## chalcopyrite copper indium telluride, (110) slab, 4.4 Å thick film
DFT (LDA) results
ionization energy: 4.97 eV

## ordered Mg1.5Zn0.5In (space group P-62m, No. 189), (010) slab, 5.0 Å thick film
DFT-PBE results
density of states within about 0.2 eV of the Fermi level: 0.442 states/eV per atom

## Mo2WO9 (space group Cmmm, No. 65)
DFT-r2SCAN results
mean distance from Mo to its 6 nearest neighbours: 1.897 Å

## Pb2AlNbO6 (space group P4/mmm, No. 123), neutral V_Pb defect, 30-atom simulation cell, with respect to the elemental phases
DFT-PBE results
remark: doubtful: it includes the strain energy of another functional's geometry
defect formation energy: 3.71 eV

## ordered Ga0.125Al0.875N (space group Pm, No. 6), neutral V_N defect (site 1 of 8), supercell of 32 atoms
DFT-PBEsol results
mean outward shift of the defect site's first shell of neighbours: -0.024 Å
largest shift of a host atom: 0.037 Å

## GeSi5 (space group Imm2, No. 44), (010) slab, 5.8 Å film with H-terminated surfaces
DFT-PBE results
surface energy relative to the bulk and H2 molecules: 0.089 J/m²

## Sn3PbSe4 (space group Pm-3m, No. 221), Al_Pb defect, substituted fraction x = 1/4
DFT (LDA) results
remark: doubtful: the moment doesn't fit the electron count, so bands are partly filled on this k-mesh
net spin moment of the cell: 0.749 μB
largest spin moment on one atom: 0.209 μB

## aluminum trichloride (space group C2/m, No. 12), nanosheet, 2 layers thick
PBE+D3(BJ) results
electron affinity: 2.46 eV

## α-germanium monotelluride (space group R3m, No. 160), (11-20) slab, 4.2 Å thick film
DFT-r2SCAN results
ionization energy: 4.83 eV

## YGaPb (space group P-62m, No. 189), (10-10) slab, 6.6 Å thick film
DFT-PBEsol results
mean distance to the nearest neighbour: 2.866 Å
distance between the film's outermost nuclei: 4.772 Å
shortest distance between two atoms: 2.838 Å

## SnS2 (space group Fd-3m), (001) surface, 5.2 Å film
HSE06@PBE results
calculated band gap: 2.28 eV
measured: bulk SnS2 (2H): band gap = 2.18 eV

## fcc palladium, (111) slab, 17.9 Å thick film
PW91 results
density of states within about 0.2 eV of the Fermi level: 2.114 states/eV per atom

## NiPt (space group R-3m, No. 166), (11-20) slab, 8.0 Å thick film
revPBE results
surface energy: 2.15 J/m2

## HfWTe8 (space group P422), (100) surface, 19.8 Å film
DFT-PBE results
work function: 4.83 eV

## stannic oxide (space group P6_3mc, No. 186), nanosheet, 2 layers thick
rev-vdW-DF2 results
hole mass (harmonic mean over directions): 4.974 m_e

## diamond cubic Si (space group Fd-3m), neutral Li interstitial, 54-atom cell, from the pure elements
DFT-PBEsol results
defect formation energy: 0.15 eV

## SnSi5Ge6 (space group Pm)
DFT-PBEsol results
lattice constant a: 6.900 Å
lattice constant b: 3.980 Å
lattice constant c: 9.758 Å
density: 4.306 g/cm³
mean distance to the nearest neighbour: 2.409 Å
β of the conventional cell: 90.05 °

## GeSi9 (space group Cm)
DFT-PBEsol results
calculated widest gap near the Fermi level: 0.428 eV
calculated gap between filled and empty levels: 0.428 eV

## PtNiSi2 (space group Pmn2_1, No. 31), (100) slab, 7.0 Å thick film
DFT-PBEsol results
remark: doubtful: it includes the strain energy of another functional's geometry
surface energy: 1.90 J/m2

## cuprostibite (dicopper antimonide), (100) slab, 5.9 Å thick film
DFT-PBEsol results
calculated band gap: 0.00 eV
measured: bulk Cu2Sb (P4/nmm): band gap = 0 eV (a metal, no gap)

## Si2CGe (space group P63mc)
optB88-vdW results
volume: 15.7 Å³/atom

## KMgSb (space group P63mc)
DFT-r2SCAN results
calculated band gap: 1.01 eV

## La2AuAgAl6 (space group P4mm, No. 99)
PBE+D3(BJ) results
density of states within about 0.4 eV of the Fermi level: 0.286 states/eV per atom

## SnSSe (space group Imma, No. 74), (110) slab, 5.3 Å thick film
DFT-r2SCAN results
mean distance to the nearest neighbour: 2.521 Å
distance between the film's outermost nuclei: 3.252 Å
shortest distance between two atoms: 2.465 Å